Co6In2CN (space group Fm-3m) was studied in WC (remark: doubtful: it includes the strain energy of another functional's geometry), where its alloy formation enthalpy from the Pm-3m parent compounds Co<sub>3</sub>InN and Co<sub>3</sub>InC equals 13.38 meV atom⁻¹.

Within DFT (LDA), ordered Cd<sub>0.125</sub>Mg<sub>0.875</sub>O (space group P3m1) (remark: doubtful: it includes the strain energy of another functional's geometry) is found to have a formation energy of -2.75 eV/atom.

Cu<sub>2</sub>Pt (space group Fd-3m) was studied in DFT-PBEsol, where its formation energy equals -0.04 eV/atom.

SnSi2P3 (space group P1) was studied in rVV10 (remark: doubtful: it relaxed to a cell whose proportions differ from the given one's by over 8%), where its maximum phonon frequency at Γ (simulation cell) equals 486.0 cm-1 and its alloy formation enthalpy from the R3m parent compounds SiP and SnP equals 25.50 meV atom⁻¹.

Within rVV10, BiSbSTe<sub>2</sub> (space group C2/m) is found to have a Hill shear modulus of 18.81 GPa, a Hill Young's modulus E<sub>H</sub> of 47.41 GPa and a VRH Poisson's ratio of 0.261.

Within PET-OMAD-S (machine-learned potential), ordered CdSe<sub>0.4</sub>Te<sub>0.6</sub> (space group I-4m2) is found to have a volume of 31.7 A^3/atom.

TaRuZnNi (space group Pmmm) was studied in BEEF-vdW, where its average DOS within approximately ±0.2 eV of the Fermi level equals 0.739 states/eV per atom and its avg. Fermi velocity v<sub>F</sub> equals 2.878 10⁵ m/s.

SiS2 (space group P3221) (at 1.5 GPa) was studied in HISS (remark: without LO-TO splitting), where its ω<sub>max</sub>(Γ) equals 582 cm-1. In the lab, SiS2 (bulk chain structure of edge-sharing tetrahedra, Ibam) at ambient pressure shows a highest zone-centre phonon of 630 cm⁻¹ (Raman).

CaY<sub>2</sub>Pt<sub>2</sub>Au (space group I4mm) was studied in DFT (LDA), where its average DOS within approximately ±0.4 eV of the Fermi level equals 0.537 states/eV per atom and its alloy formation enthalpy from the P4/mmm parent compounds CaY<sub>2</sub>Au<sub>3</sub> and CaY<sub>2</sub>Pt<sub>3</sub> equals 4.991 meV atom⁻¹.

Hf2SnS4Se2 (space group Cm) was studied in rVV10, where its formation energy equals -1.15 eV/atom.

Within BEEF-vdW, LuHBr<sub>2</sub> (space group P6<sub>3</sub>/mmc) is found to have a formation energy of -1.55 eV/atom.

Sr<sub>2</sub>PdCu (space group R3m) (-2% biaxial strain in the (11-20) plane) was studied in DFT-PBEsol, where its average DOS within approximately ±0.2 eV of the Fermi level equals 0.641 states/eV per atom, its avg. Fermi velocity v<sub>F</sub> equals 4.582 10⁵ m/s, its E<sub>strain</sub> equals 3.653 meV atom⁻¹ and its average in-plane stress (tensile positive) equals -0.945 GPa.